| crystal | symmetry | case | method | remark | result | measured |
|---|---|---|---|---|---|---|
| Ca1 Cr2 Ga2 O7 | C2/c, No. 15 | - | PBE+U | - | maximum local spin moment 2.940 Bohr magnetons | - |
| Al5In3P2Bi2Sb4 | Cm | - | GGA-PBEsol | - | ρ_calc 5.135 g/cm³; ⟨d_NN⟩ 2.573 angstrom; unit-cell edge length a 14.37 angstrom; lattice constant b 8.656 angstrom; unit cell dimension c 10.37 angstrom; conventional unit cell angle β 133.5 ° | - |
| kappa-Co3AlC | Pm-3m, No. 221 | under +1.5% shear between [110] and [001] | GGA-PBEsol | - | ⟨d_NN⟩ 1.989 angstrom; shortest C–X distance (X in the first shell) 1.840 angstrom; maximum first-shell C–neighbour separation r_max 1.840 angstrom | - |
| Mg4 O8 Si1 Sn1 | P3m1, No. 156 | - | GGA-PBEsol | - | unit-cell edge length a 6.024 angstrom; unit cell dimension c 5.025 angstrom; ρ_calc 3.912 g/cm³; ⟨d_NN⟩ 1.863 angstrom; shortest Si–X distance (X in the first shell) 1.653 angstrom; maximum first-shell Si–neighbour separation r_max 1.665 angstrom | - |
| In3AlP3As | Aem2 | +1% uniaxial strain along [010], other dimensions held | GGA-PBEsol | - | ⟨d_NN⟩ 2.456 angstrom; shortest In–X distance (X in the first shell) 2.546 angstrom; maximum first-shell In–neighbour separation r_max 2.626 angstrom | - |
| B2 AgF | - | (001)-plane biaxial strain: +2%, cell clamped out of plane | DFT-LDA | - | strain energy per atom 7.365 meV per atom; mean in-plane normal stress in the tension-positive convention 4.623 GPa | - |
| C1 Ge1 Sn2 | P3m1, No. 156 | - | SevenNet-l3i5 (machine-learned potential) | - | V/N 22.8 A^3/atom | - |
| O3 Sn1 Zn1 | R3m, No. 160 | - | r2SCAN+D3(BJ) | doubtful | reciprocal of the direction-averaged inverse hole effective mass 0.433 m_e | - |
| ordered Ga0.4Al0.6As | R3m, No. 160 | (10-10) plane strained biaxially by -1.5% | GGA-PBE | - | lattice strain Δd/d_0 of the (10-10) planes 0.919 % | - |
| Nb1 P1 | Pnma, No. 62 | - | GGA-PBEsol | - | V/N 15.8 A^3/atom | - |
| Ba2 O6 Ti1 Zr1 | P4/mmm, No. 123 | (100) plane strained biaxially by -2.4% | GGA-PBEsol | - | V/N 13.2 A^3/atom | - |
| Au1 Na5 O2 S1 | P4/mmm, No. 123 | - | GGA-PBE | - | V/N 20.1 A^3/atom | - |
| WMoSi4 | Cmme | - | optB88-vdW | - | formation enthalpy -0.26 eV atom⁻¹ | - |
| Ga5 Mg1 P4 | R3m, No. 160 | - | RPBE | - | formation enthalpy -0.24 eV atom⁻¹ | - |
| Ni1 Si1 | P4/mmm, No. 123 | - | GGA-PBEsol | - | lowest zone-center optical phonon frequency (negative if imaginary) 192.8 1/cm | - |
| Co1 Fe1 Ni1 | Amm2, No. 38 | (001) plane strained biaxially by +3% | GGA-PBEsol | - | unit-cell edge length a 4.165 angstrom; lattice constant b 2.524 angstrom; unit cell dimension c 12.55 angstrom; ρ_calc 8.732 g/cm³; ⟨d_NN⟩ 2.437 angstrom; shortest Ni–X distance (X in the first shell) 2.433 angstrom | - |
| Ag1 Ga1 Mn1 Pt1 | F-43m, No. 216 | - | GGA-PBEsol | - | V/N 14.9 A^3/atom | - |
| Mo4GaSe4S4 | Cm | -2.25% uniaxial strain along [001] | GGA-PBEsol | - | maximum local spin moment 0.130 Bohr magnetons; strain energy per atom 3.802 meV per atom; uniaxial normal stress (compression negative) -3.037 GPa | - |
| La2 Si3 Y2 | P-6m2, No. 187 | pressure: 1.5 GPa | GGA-PBE | - | computed band-gap energy 0.00 eV | - |
| Au4SnIn | R3 | at 8 GPa | r²SCAN | - | V/N 18.8 A^3/atom | - |
| Cd1 Hg1 Se1 Te1 | R3m, No. 160 | - | RPBE | - | V/N 34.8 A^3/atom | - |
| Ga1 Ge2 Si1 | P1, No. 1 | ordered P1 structure with 62% unlike-atom pairs | MACE-MPA-0 (machine-learned potential) | - | bulk elastic modulus 56 GPa | - |
| Bi2 Ge1 Te4 | R-3m, No. 166 | (0001) plane strained biaxially by -1% | DFT-LDA | - | reciprocal of the direction-averaged inverse hole effective mass 0.052 m_e; strain energy per atom 1.526 meV per atom; mean in-plane normal stress in the tension-positive convention -0.804 GPa | - |
| Hf2 O8 Ti1 Zr1 | P2/m, No. 10 | - | r²SCAN | - | computed band-gap energy 2.72 eV | - |
| Nb1 O4 Zr1 | P-4m2, No. 115 | (001) plane strained biaxially by +1.5% | PET-MAD-S 1.6 (machine-learned potential) | - | V/N 11.1 A^3/atom | - |
| ordered W0.25Mo0.75Ru3 | Pmm2, No. 25 | -3% uniaxial deformation along [001] | GGA-PBEsol | - | unit-cell edge length a 4.337 angstrom; lattice constant b 5.504 angstrom; unit cell dimension c 9.132 angstrom; ρ_calc 12.83 g/cm³; ⟨d_NN⟩ 2.660 angstrom; shortest W–X distance (X in the first shell) 2.667 angstrom | - |
| γ-Ni | - | - | optB88-vdW | - | total magnetic moment per atom 0.60 μB per atom | saturation moment per atom = 0.6 μB (bulk) |
| ordered ZnS0.75Se0.25 | P3m1, No. 156 | (11-20) plane strained biaxially by +0.5% | Stillinger-Weber (force field) | - | V/N 20.7 A^3/atom | - |
| Ga3 O6 Sc1 | Cm, No. 8 | - | revPBE | - | computed band-gap energy 2.70 eV | - |
| InGa2As3 | P3m1 | - | RPBE | - | formation enthalpy -0.29 eV atom⁻¹ | - |
| S2 W1 | P63/mmc, No. 194 | (0001) plane strained biaxially by +2.4% | PET-OMat-S+D3(BJ) (machine-learned potential) | - | V/N 18.3 A^3/atom | unstrained S2 W1 (P63/mmc): volume = 17.68 Å³/atom (diffraction) |
| Cd3ZnS4 | Cm | -1.2% uniaxial strain along [100] | r²SCAN | - | computed band-gap energy 1.77 eV | - |